First-principles data

Calculations on In-site Sn (next to 1 As and 3 P) in trigonal As1 In3 N1 P1 (space group P3m1, trigonal) (16.7% Sn) with r2SCAN yield a lattice constant a of 4.029 Å, a lattice constant c of 19.92 Å, a mean distance from the doped site to its 4 nearest neighbours of 2.605 Å and a change in volume per atom of 1.681 %.
With r2SCAN, we obtain for rhombohedral B1 Sc3 Sn1 (space group R-3m, rhombohedral) a lattice constant a of 6.580 Å, a lattice constant c of 8.062 Å, a density of 4.357 g/cm³, a mean distance to the nearest neighbour of 2.519 Å and a mean distance from Sn to its 12 nearest neighbours of 3.290 Å.
With PBE, we obtain for Al-site Sn in tetragonal lanthanum aluminum oxide (space group I4/mcm, tetragonal) (1 in 8) a lattice constant a of 5.412 Å, a lattice constant c of 7.844 Å, a mean distance from the doped site to its 6 nearest neighbours of 2.035 Å and a change in volume per atom of 3.197 %.
Experiment gives CoSbS (P213) a = 5.844 Å (ullmannite type, 298 K, high-pressure modification). Calculations on CoSbS (space group P213) with PBEsol yield a lattice constant a of 5.757 Å.
Calculations on Hf substituting for Zr in Zr2Si (space group I4/mcm) (1 in 16) with PBEsol yield a lattice constant a of 6.555 Å, a lattice constant c of 5.259 Å, a mean distance from the doped site to its 15 nearest neighbours of 3.179 Å and a change in volume per atom of -0.242 %.
Calculations on tetragonal Au2 Pd1 (space group I4/mmm, tetragonal) with PBE yield a lattice constant a of 2.935 Å, a lattice constant c of 11.85 Å, a density of 16.28 g/cm³, a mean distance to the nearest neighbour of 2.836 Å and a shortest distance between two atoms of 2.836 Å.
In experiments on ZrSi (Pnma), a = 6.968, b = 3.778, c = 5.291 Å (diffraction, on the paper's own axes) and the density is 5.69 g/cm³ (B27, calculated from X-ray cell). With PBEsol, we obtain for α-zirconium monosilicide (space group Pnma, orthorhombic) a lattice constant a of 6.942 Å, a lattice constant b of 3.774 Å, a lattice constant c of 5.276 Å, a density of 5.734 g/cm³, a mean distance to the nearest neighbour of 2.588 Å and a shortest distance between two atoms of 2.460 Å.
Calculations on Bi substituting for Se (site 3 of 3) in SnGeSSe3 (space group P3m1) (1 in 12) with r2SCAN+D3(BJ) yield a lattice constant a of 3.696 Å, a lattice constant c of 12.60 Å, a mean distance from the doped site to its 3 nearest neighbours of 2.854 Å and a change in volume per atom of 4.269 %.
With PBE, we obtain for C-site B (site 3 of 4) in 8H-carborundum (space group P63mc, hexagonal) (12.5% B) a lattice constant a of 3.108 Å, a lattice constant c of 20.68 Å, a mean distance from the doped site to its 4 nearest neighbours of 2.015 Å and a change in volume per atom of 2.514 %.
With PBE, we obtain for a sheet of GeS a lattice constant a of 3.685 Å, a lattice constant b of 4.370 Å, a mean distance to the nearest neighbour of 2.415 Å, a height between the outermost atoms of 2.542 Å and a mean distance from S to its 3 nearest neighbours of 2.460 Å.
Calculations on Co2NiSi6 (space group I4/mmm) with PBEsol yield a lattice constant a of 3.766 Å, a lattice constant c of 15.98 Å, a density of 5.056 g/cm³, a mean distance to the nearest neighbour of 2.293 Å and a shortest distance between two atoms of 2.281 Å.
With PBE, we obtain for Al-site Ge (site 3 of 4) in trigonal Al2 In1 N3 (space group P3m1, trigonal) (1 in 12) a lattice constant a of 3.267 Å, a lattice constant c of 16.23 Å, a mean distance from the doped site to its 4 nearest neighbours of 1.941 Å and a change in volume per atom of 1.253 %.